First-principles data

When Rb7LiO4 (P-43m, no. 215) is calculated with MGGAC, the electron effective mass is 0.43 mₑ. When B4P3Sb (Amm2, no. 38) (+0.75% strain applied along the [001] axis) is calculated with HSE06, the theoretical lowest direct band-gap energy E_dir is 1.259 eV. When VAu3 (P4/mmm, no. 123) (using the NbAu3 cell parameters) is calculated with WC, the theoretical bandgap energy is 0.00 eV. We ran MACE-MPA-0 (machine-learned potential) on CdPtSn2O6 (Cmmm, no. 65) (+0.75% strain applied along the [001] axis) and found that its volume per atom is 13.1 Å³/atom. We ran HSE06 on GaAl3AsSb3 (P3m1, no. 156) (+1.2% strain applied along the [0001] axis) and found that its theoretical lowest direct band-gap energy E_dir is 0.270 eV, its strain-induced change in total energy is 1.434 meV atom⁻¹ and its uniaxial tensile stress (negative in compression) is 1.388 GPa. We ran r2SCAN on CaGeSi (Imma, no. 74) and found that its volume per atom is 19.7 Å³/atom. When AuCu (I4_1/amd, no. 141) is calculated with PBEsol, the electronic DOS in a window of about ±0.2 eV centered on the Fermi energy is 0.286 states/eV per atom, the Fermi velocity averaged over the Fermi surface is 11.17 10⁵ m/s, the directionally averaged bare plasma frequency is 8.045 eV, the basal-plane Drude plasma energy ħω_p is 7.737 eV, the free-carrier plasma energy in the c direction is 8.628 eV and the product of resistivity and electron mean free path, averaged over directions is 8.514 10⁻¹⁶ Ω m². We ran DD-PBE0 on NaNO2 (Imm2) and found that its theoretical lowest direct band-gap energy E_dir is 7.359 eV. As measured, it has an optical gap of 3.22 eV (77 K, optical absorption onset). When Au2SnCuIn2 (P-4m2, no. 115) is calculated with r2SCAN+SOC, the volume per atom is 21.9 Å³/atom. When KNaBa2Br6 (R3) (+1.5% biaxial strain in the (0001) plane) is calculated with LDA, the theoretical lowest direct band-gap energy E_dir is 4.052 eV. We ran PET-OMat-S (machine-learned potential) on BeMg4SSe4 (R3m, no. 160) and found that its K0 is 50 GPa. We ran r2SCAN on In3BP3As (Cm, no. 8) and found that its volume per atom is 22.3 Å³/atom. When wolframite-type ScNbO4 (P2/c, no. 13) (+1% strain applied along the [001] axis) is calculated with r2SCAN, the volume per atom is 11.7 Å³/atom. We ran r2SCAN on Ni2SiO4 spinel (under biaxial strain of -1.6% in the (110) plane) (remark: without LO-TO splitting) and found that its highest-frequency Γ mode without LO–TO splitting is 854 cm-1. When unstrained Ni2SiO4 (Fd-3m) is measured, the highest zone-centre phonon is 848 cm⁻¹ (Raman). When In2B3P5 (Imm2, no. 44) is calculated with HSE06 (remark: doubtful: it includes the strain energy of another functional's geometry), the E_f is -0.10 eV atom⁻¹. We ran rigid-ion Morse (force field) on cubic SnO2 (Pa-3, no. 205) ([110]–[001] shear strain: +0.75%) (remark: without LO-TO splitting) and found that its highest-frequency Γ mode without LO–TO splitting is 775 cm-1. In experiments on unstrained SnO2 (rutile, P42/mnm), the highest zone-centre phonon is 782 cm⁻¹ (single crystal, B2g). When SrRhSn (P4/nmm, no. 129) is calculated with rev-vdW-DF2 (remark: without LO-TO splitting), the highest-frequency Γ mode without LO–TO splitting is 177 cm-1. When Rb2InGaH4 (Amm2, no. 38) is calculated with optB88-vdW, the electron effective mass is 0.11 mₑ. When A15 V3Sb is calculated with HSE12s, the theoretical bandgap energy is 0.00 eV. As measured, V3Sb (Pm-3n) has a band gap of 0 eV (A15, a metal, no gap). We ran BEEF-vdW on CsKSbH (P3m1) and found that its E_f is -0.28 eV atom⁻¹. When Cr3Si-type V3Ge (+2.4% [110] uniaxial strain, lateral dimensions fixed) is calculated with HISS, the electronic DOS in a window of about ±0.2 eV centered on the Fermi energy is 0.742 states/eV per atom, the strain-induced change in total energy is 7.101 meV atom⁻¹ and the uniaxial tensile stress (negative in compression) is 7.406 GPa. We ran LDA on TiMo2Se6 (P3m1, no. 156) (under biaxial strain of -1.5% in the (0001) plane) and found that its electronic DOS in a window of about ±0.2 eV centered on the Fermi energy is 0.169 states/eV per atom, its strain-induced change in total energy is 5.835 meV atom⁻¹ and its mean biaxial stress (tension positive) is -3.125 GPa. When La2PtS (R-3m, no. 166) is calculated with LDA, the E_f is -1.60 eV atom⁻¹. When SrSnSSe (P4/mmm, no. 123) is calculated with PET-OMat-S (machine-learned potential), the minimum optical phonon frequency ω_min at the Γ point (imaginary modes negative) is -112.1 cm-1.